Computed values

formula  space group  case  method  remark  atomic volume [Å^3/atom]  measured
benitoite (BaTiSi3O9)  -  -  vdW-DF2  -  14.1  volume 13.31 Å³/atom (diffraction)
NaTl-type LiIn  -  -  r2SCAN+rVV10  -  19.6  volume 19.53 Å³/atom (diffraction)
NaCl-type RbI  -  -  HSE06+D3  -  46.9  volume 49.21 Å³/atom (diffraction)
CaZn2P2  P-3m1  -  PBEsol  -  18.5  volume 19.31 Å³/atom (diffraction)
orthorhombic CaSnO3  -  on the r2SCAN structure  AFQMC  in a supercell of 20 atoms, carried to the infinite crystal by the RPA  12.3  volume 12.42 Å³/atom (diffraction)
Sc5Ge3  P63/mcm  -  vdW-DF-cx  -  19.6  -
B2 RhAl  -  -  rVV10  -  13.8  -
Pd2ZrGa  Fm-3m  -  MACE-MPA-0 (a learned potential that was trained on PBE), at its own relaxed structure and not DFT's  -  16.9  -
ICl  P21/c  -  revPBE+D3  -  33.1  volume 35.72 Å³/atom (diffraction)
CsCl-type HfCo  -  -  HSEsol  -  15.9  volume 15.84 Å³/atom (diffraction)
GdIn3  Pm-3m  -  AM05  -  24.2  -
O'3-NaNiO2  -  -  optB88-vdW  -  10.0  volume 9.98 Å³/atom (diffraction)
ZrAu2  I4/mmm  -  PBEsol  -  18.3  -
SbSBr  Pnma  -  AM05  it relaxed far from the starting structure  29.8  volume 26.01 Å³/atom (diffraction)
orthorhombic SrPbO3  Pnma  -  B3LYP  -  15.1  volume 14.54 Å³/atom (diffraction)
hexagonal La2O3  P-3m1  -  PBE+D3  -  16.3  La2O3 (Ia-3): volume 18.62 Å³/atom (diffraction)